Simulation summary

RhLiTe2 (space group No. 164) | r2SCAN+rVV10 | enthalpy of formation: -0.69 eV/atom
NaKTe (space group No. 62) | HSE06 hybrid DFT | enthalpy of formation: -1.13 eV/atom
FeB-type YCu (space group Pnma) | r2SCAN meta-GGA | enthalpy of formation: -0.24 eV/atom; vs measured: YCu (Pm-3m): formation enthalpy = -39 kJ/mol
In2PtMg (space group No. 63) | r2SCAN meta-GGA | enthalpy of formation: -0.54 eV/atom
FeHfSi (space group No. 189) | r2SCAN meta-GGA | enthalpy of formation: -0.67 eV/atom
Cu2TlO4 (space group No. 15) | r2SCAN meta-GGA | enthalpy of formation: -0.74 eV/atom
Re3Mo3Nb (space group No. 187) | r2SCAN+rVV10 | enthalpy of formation: 0.00 eV/atom
AlFe2Y3Si2 (space group No. 63) | r2SCAN meta-GGA | enthalpy of formation: -0.48 eV/atom
PtIr6B3 (space group No. 160) | DFT (PBEsol) | enthalpy of formation: -0.15 eV/atom
ScH3 (scandium trihydride) (space group No. 225) | r2SCAN meta-GGA | enthalpy of formation: -0.49 eV/atom
VNiF7 (space group No. 2) | r2SCAN+U | enthalpy of formation: -2.50 eV/atom
TlHgF3 (space group Pnma) | r2SCAN meta-GGA | enthalpy of formation: -1.73 eV/atom
KSi3AsS5 (space group No. 1) | r2SCAN+rVV10 | enthalpy of formation: -0.77 eV/atom
C3H4SeS (space group No. 2) | r2SCAN+rVV10 | enthalpy of formation: 0.15 eV/atom
Pt5Os4Np3 (space group No. 160) | DFT (PBE) | enthalpy of formation: -0.24 eV/atom
AcRbSiSe4 (space group No. 4) | r2SCAN+rVV10 | enthalpy of formation: -1.53 eV/atom